{"compound": "tetragonal NbCoSi", "space_group": "No. 129", "method": "MACE-MPA-0 (machine-learned potential)", "atomic volume [Å3/atom]": 14}
{"compound": "tetragonal TaRu5Si4", "space_group": "No. 123", "system": "-1.5% (110) biaxial strain", "method": "DFT-HSE06", "remark": "doubtful", "energy difference ΔE with respect to the unstrained lattice [meV per atom]": 6.525}
{"compound": "orthorhombic HfSiGe2O8", "space_group": "No. 65", "method": "DFT-PBEsol", "atomic volume [Å3/atom]": 10}
{"compound": "orthorhombic Ni2Pd7", "space_group": "No. 69", "method": "DFT-r2SCAN", "remark": "doubtful: two programs disagree under PBEsol", "D(E) averaged from about 0.4 eV below to about 0.4 eV above E_F [states/eV per atom]": 1.093, "largest atomic spin magnetic moment [μ_B]": 1.115}
{"compound": "tetragonal BaAuSn3", "space_group": "No. 107", "method": "DFT-PBEsol", "atomic volume [Å3/atom]": 28, "experiment": "volume = 27.75 Å³/atom (293 K, diffraction)"}
{"compound": "hexagonal LiGeN", "space_group": "No. 186", "method": "DFT-r2SCAN", "calculated energy band gap [eV]": 1.8}
{"compound": "tetragonal FeRh2In", "space_group": "No. 123", "system": "ε_[100] = -1.5%, uniaxial", "method": "MACE-MPA-0 (machine-learned potential)", "lowest zone-centre optic mode frequency (negative when imaginary) [cm-1]": 103.4}
{"compound": "beta-cristobalite SiO2", "space_group": "I-42d", "method": "WC", "calculated energy band gap [eV]": 5.9, "experiment": "SiO2 (amorphous, fused silica): band gap = 9.0 eV (298 K)"}
{"compound": "hexagonal Hf2N2Te", "space_group": "No. 194", "method": "PET-OMAD-S (machine-learned potential)", "elastic modulus C44 [GPa]": 69.12, "Poisson's ratio from the Hill-averaged bulk and shear moduli": 0.302, "polycrystalline P-wave velocity [km/s]": 4.694, "S-wave velocity of the polycrystalline material [km/s]": 2.502, "Debye temperature Θ_D from the average sound velocity [K]": 330.3}
{"compound": "tetragonal TaNi6Sn", "space_group": "No. 123", "method": "r²SCAN+rVV10", "D(E) averaged from about 0.2 eV below to about 0.2 eV above E_F [states/eV per atom]": 0.544}
{"compound": "stannite-type copper cadmium tin sulfide", "method": "DFT (LDA)", "lowest zone-centre optic mode frequency (negative when imaginary) [cm-1]": 62.59}
{"compound": "monoclinic ordered ScAl0.25Ga0.75", "space_group": "No. 8", "system": "under 20 GPa pressure", "method": "DFT-HSE06", "atomic volume [Å3/atom]": 17}
{"compound": "tetragonal ordered PtSe0.25S0.75", "space_group": "No. 121", "method": "HISS", "energy relative to the composition-weighted average of PtS and PtSe in their P42/mmc forms [meV per atom]": 17.08}
{"compound": "rhombohedral Ba2LaRuO6", "space_group": "No. 148", "system": "+1.5% biaxial strain in (0001), no Poisson relaxation", "method": "DFT-r2SCAN", "remark": "not the ground state", "net spin moment [μ_B/atom]": 0.3}
{"compound": "MgZn3Se3Te", "space_group": "Amm2", "system": "+3% biaxial strain in the (001) plane", "method": "DFT (LDA)", "atomic volume [Å3/atom]": 25}
{"compound": "orthorhombic GeS2 (germanium disulfide)", "space_group": "No. 43", "system": "under uniaxial strain of +1.6% in the [010] direction, other dimensions fixed", "method": "PET-OMAD-S (machine-learned potential)", "remark": "without LO-TO splitting", "highest optical phonon frequency at Γ [cm-1]": 422}
{"compound": "BSi2P", "space_group": "I-42d", "method": "DFT (LDA)", "remark": "doubtful: the gap is so narrow that the bands may be inverted", "hole effective mass (harmonic mean over directions) [m_0]": 0.296}
{"compound": "half-Heusler TiPdGe", "system": "-1.5% (110) biaxial strain", "method": "revPBE0", "calculated E_g (direct) [eV]": 2.603, "energy difference ΔE with respect to the unstrained lattice [meV per atom]": 6.255, "mean in-plane stress σ_∥ (positive = tensile) [GPa]": -4.163}
{"compound": "trigonal ordered PtSe1.2Te0.8", "space_group": "No. 156", "system": "under 1.5 GPa pressure", "method": "DFT-r2SCAN", "D(E) averaged from about 0.4 eV below to about 0.4 eV above E_F [states/eV per atom]": 0.301}
{"compound": "tetragonal BeCuAgGeTe4", "space_group": "No. 82", "method": "DFT-r2SCAN", "formation energy per atom [eV/atom]": -0.2}
{"compound": "tetragonal GdSnC", "space_group": "No. 129", "method": "DFT-PBEsol", "density [g/cm³]": 7.695, "average nearest-neighbour interatomic distance [Å]": 2.572, "unit-cell parameter a [Å]": 3.851, "c-axis length [Å]": 8.379, "average C-site bond length (4 nearest neighbors) [Å]": 2.313}
{"compound": "MoB2", "space_group": "Pmmn", "method": "PET-OMAD-S (machine-learned potential)", "remark": "without LO-TO splitting", "highest optical phonon frequency at Γ [cm-1]": 763}
{"compound": "orthorhombic TiS2 (titanium disulfide)", "space_group": "No. 60", "method": "DFT-r2SCAN", "atomic volume [Å3/atom]": 19, "experiment": "TiS2 (C2/m): volume = 39.12 Å³/atom (diffraction)"}
{"compound": "rhombohedral BaPdAu2", "space_group": "No. 166", "method": "BEEF-vdW", "atomic volume [Å3/atom]": 27}
{"compound": "zinc-blende CdSe", "space_group": "F-43m", "system": "+1.2% biaxial strain in the (110) plane", "method": "Stillinger-Weber (force field)", "energy difference ΔE with respect to the unstrained lattice [meV per atom]": 2.678, "mean in-plane stress σ_∥ (positive = tensile) [GPa]": 1.276}
{"compound": "Na2RuCl6", "space_group": "R-3", "method": "rVV10", "formation energy per atom [eV/atom]": -1.3}
{"compound": "tetragonal ordered Cd0.5Hg0.5Se", "space_group": "No. 123", "method": "SevenNet-0 (machine-learned potential)", "largest normal-mode wavenumber at the simulation cell's Brillouin-zone center [cm-1]": 145.2, "energy relative to the composition-weighted average of CdSe and HgSe in their Fm-3m forms [meV per atom]": 8.016}
{"compound": "orthorhombic Mg2Co3In", "space_group": "No. 65", "method": "DFT-PBEsol", "lowest zone-centre optic mode frequency (negative when imaginary) [cm-1]": 49.21}
{"compound": "tetragonal ordered Mg0.25Cd0.5Zn0.25Se", "space_group": "No. 111", "method": "PET-OMAD-S (machine-learned potential)", "remark": "without LO-TO splitting", "highest optical phonon frequency at Γ [cm-1]": 280}
{"compound": "Sr6Te4SSe", "space_group": "C2/m", "method": "DFT-PBEsol", "total (electronic + ionic) dielectric constant": 13}
{"compound": "monoclinic HfSnPt2Se8", "space_group": "No. 10", "system": "ε_[100] = -2.4%, uniaxial", "method": "vdW-DF-cx", "energy difference ΔE with respect to the unstrained lattice [meV per atom]": 3.677, "uniaxial stress (+ tensile, − compressive) [GPa]": -2.118}
{"compound": "La4Pt2Cu5Ag", "space_group": "Fmm2", "method": "DFT-r2SCAN", "density [g/cm³]": 8.733, "average nearest-neighbour interatomic distance [Å]": 2.687, "unit-cell parameter a [Å]": 7.794, "b lattice parameter [Å]": 8.585, "c-axis length [Å]": 15.59, "average distance from Cu to its 3 nearest neighbors [Å]": 2.497}